Computed values

Crystal & Space group & System & Functional & Average volume per atom [Å³/atom] & experimental value \\
\hline
CuPt & P$\bar{6}$m2 & - & PBEsol+SOC & 13.4 & - \\
gallium mononitride & - & at 6 GPa & GFN1-xTB (tight binding) & 12.3 & GaN (P63mc) at ambient pressure: volume = 11.52 Å³/atom (diffraction) \\
hcp Ag & P63/mmc & - & EAM (force field) & 17.2 & volume = 17.81 Å³/atom (diffraction) \\
B2 GaNi & - & - & MACE-MPA-0 (machine-learned potential) & 12.4 & volume = 12.09 Å³/atom (diffraction) \\
zinc blende mercury(II) telluride & - & at 4 GPa & PET-OMAD-S+D3(BJ) (machine-learned potential) & 31.1 & HgTe (F-43m) at ambient pressure: volume = 34.01 Å³/atom (diffraction) \\
TiPt2 & Cmmm & - & DFT (PBEsol) & 14.9 & - \\
Mg$_{2}$CaAs$_{2}$ & P$\bar{3}$m1 & at 3 GPa & DFT-LDA & 21.4 & Mg2CaAs2 (P-3m1) at ambient pressure: volume = 23.26 Å³/atom (diffraction) \\
PtPbSeTe & R3m & - & DFT-LDA & 24.2 & - \\
NbTaC$_{2}$ & P4/mmm & - & TPSS & 11.2 & - \\
CdCl2-type CdBr2 & R-3m & +1.2% biaxial strain in the (0001) plane & PET-OMat-S+D3(BJ) (machine-learned potential) & 29.7 & - \\
KO3Br & R3m & - & r2SCAN meta-GGA & 16.8 & volume = 16.95 Å³/atom (diffraction) \\
perovskite potassium zinc trifluoride & - & at 3 GPa & DFT (PBEsol) & 12.9 & KZnF3 (Pm-3m) at ambient pressure: volume = 13.29 Å³/atom (diffraction) \\
rhombohedral Sb & R-3m & at 0.5 GPa & DFT-LDA & 28.6 & Sb (R-3m) at ambient pressure: volume = 30.14 Å³/atom (diffraction) \\
FeSi-type AlPt & - & - & DFT (PBEsol) & 14.4 & - \\
LuVSe4 & I41/amd & - & PET-OMAD-S+D3(BJ) (machine-learned potential) & 25.0 & - \\
ringwoodite (dimagnesium silicate) & - & at 5 GPa & rigid-ion Morse (force field) & 9.4 & Mg2SiO4 (Fd-3m) at ambient pressure: volume = 9.36 Å³/atom (diffraction) \\